DFT results

With DFT-HSE06, we obtain for Lu2AsTe (P63/mmc) a DOS near E_F (about ±0.2 eV) of 0.360 states/eV per atom.
Calculations on C4Ti2VZr (C2/m, No. 12) with GFN1-xTB (tight binding) yield an incompressibility of 246 GPa.
Calculations on ordered InP0.5As0.5 (R-3m, No. 166) with SCAN+rVV10 yield a conduction-band effective mass of 0.05 mₑ.
Calculations on Al2Co2Cu (R3m, No. 160) with DFT-PBEsol yield an E_f of -0.12 eV atom⁻¹.
With r2SCAN+D3(BJ), we obtain for MoNbS6Ti (P3m1, No. 156) (under biaxial strain of +1% in the (0001) plane) a strain perpendicular to the (0001) plane of -0.389 %.
Calculations on AuSb2 (Fm-3m, No. 225) (lattice fixed to that of AuAl2) with DFT-PBEsol yield a DOS near E_F (about ±0.2 eV) of 0.474 states/eV per atom, a ⟨v_F⟩ of 9.589 10⁵ m/s, an elastic constant C11 of 359.2 GPa, an elastic constant C12 of 366.2 GPa and an elastic constant C44 of -24.82 GPa.
Calculations on Zn3N2 (I4/mmm) with DFT-r2SCAN yield a DOS near E_F (about ±0.2 eV) of 0.064 states/eV per atom.
Calculations on W (Pm-3n) (-2% uniaxial strain along [111]) with EAM (force field) yield an atomic volume of 15.1 A^3/atom. Experimentally, unstrained W (Pm-3n) has a volume of 16.42 Å³/atom (diffraction).